When MnFeCl4 (P21212) is calculated with DFT-r2SCAN, the cell volume per atom is 21.3 A^3/atom.
We ran r2SCAN+U on LiNiO2 (I41/amd) and found that its cell volume per atom is 8.2 A^3/atom.
When CaAu2Ga (Cmcm) is calculated with DFT-r2SCAN, the cell volume per atom is 20.0 A^3/atom.
We ran DFT-r2SCAN on phenacite (Be2SiO4) and found that its cell volume per atom is 8.8 A^3/atom. In the lab, it shows a volume of 8.85 Å³/atom (diffraction).
We ran DFT-r2SCAN on austenitic Ni2MnGa and found that its cell volume per atom is 12.0 A^3/atom.
When Ni3Cr2F12 (R-3) is calculated with DFT-PBE, the cell volume per atom is 11.7 A^3/atom.
When CsCdBr3 (Imma) is calculated with r2SCAN+rVV10, the cell volume per atom is 33.1 A^3/atom. In experiments on CsCdBr3 (P63mc), the volume is 34.87 Å³/atom (293 K, diffraction).
When Cu2Hg(CN)4 (Pm) is calculated with r2SCAN+rVV10, the cell volume per atom is 15.9 A^3/atom.
We ran DFT-r2SCAN on Mg(ClO4)2 (C2/m) and found that its cell volume per atom is 13.9 A^3/atom. Measurements on Mg(ClO4)2 (P21/c) find a volume of 12.82 Å³/atom (296 K, diffraction).
We ran DFT-HSE06 on AcSiO2N (Cmc21) and found that its cell volume per atom is 14.4 A^3/atom.
We ran r2SCAN+U on VOCl2 (Ama2) and found that its cell volume per atom is 19.9 A^3/atom.
We ran r2SCAN+U on CrPO4 (Cmmm) and found that its cell volume per atom is 8.6 A^3/atom. As measured, CrPO4 (Imma) has a volume of 11.74 Å³/atom (diffraction).
When SrGaGe (P-6m2) is calculated with DFT-r2SCAN, the cell volume per atom is 24.8 A^3/atom.
We ran r2SCAN+rVV10 on Rb4HgAs2 (R-3m) and found that its cell volume per atom is 41.5 A^3/atom.
We ran DFT-r2SCAN on LiTaNb2N4 (Pnnm) and found that its cell volume per atom is 10.1 A^3/atom.
We ran DFT-PBE on Li4CeTl3 (Im-3m) and found that its cell volume per atom is 22.6 A^3/atom.
We ran DFT-r2SCAN on monoclinic MnSb2S4 (C2/m) and found that its cell volume per atom is 24.7 A^3/atom. As measured, MnSb2S4 (Pnma) has a volume of 22.45 Å³/atom (diffraction).
We ran DFT-r2SCAN on ReCoP (Pnma) (no spin) and found that its cell volume per atom is 11.6 A^3/atom.
We ran r2SCAN+rVV10 on RaBa2Cl6 (Immm) and found that its cell volume per atom is 33.1 A^3/atom.
When HeMn2F6 (C2) is calculated with r2SCAN+U, the cell volume per atom is 12.7 A^3/atom.
We ran DFT-r2SCAN on Rb3AuSn4 (Pmmn) and found that its cell volume per atom is 39.8 A^3/atom.
We ran DFT-r2SCAN on Ni2AlSi3 (P-4m2) and found that its cell volume per atom is 13.2 A^3/atom.
We ran r2SCAN+rVV10 on Rb2PdSb2 (Cmcm) and found that its cell volume per atom is 34.7 A^3/atom.
We ran DFT-r2SCAN on LiSr2NiO6 (Fm-3m) and found that its cell volume per atom is 11.3 A^3/atom.
We ran DFT-r2SCAN on Cs2GdYCl6 (Fm-3m) and found that its cell volume per atom is 31.4 A^3/atom.
We ran DFT (LDA) on BaZn2(PO4)2 (P321) and found that its cell volume per atom is 14.5 A^3/atom. When BaZn2(PO4)2 (P21/c) is measured, the volume is 14.78 Å³/atom (diffraction).
When HgSi2O5 (C2) is calculated with r2SCANh, the cell volume per atom is 16.7 A^3/atom.
We ran DFT-r2SCAN on Rh4SnAs3 (Imm2) and found that its cell volume per atom is 16.5 A^3/atom.
We ran r2SCAN+rVV10 on KAs2BrCl6 (Ima2) and found that its cell volume per atom is 30.1 A^3/atom.
We ran r2SCAN+rVV10 on Cu2CdSiS4 (I-42m) and found that its cell volume per atom is 18.9 A^3/atom. When Cu2CdSiS4 (Pmn21) is measured, the volume is 19.24 Å³/atom (diffraction).
When MnO2 (P-3m1) is calculated with DFT-PBE, the cell volume per atom is 9.4 A^3/atom. In the lab, MnO2 (P42/mnm) shows a volume of 9.21 Å³/atom (diffraction).
We ran r2SCAN+rVV10 on Ag2Pb2O3 (P-1) and found that its cell volume per atom is 18.4 A^3/atom.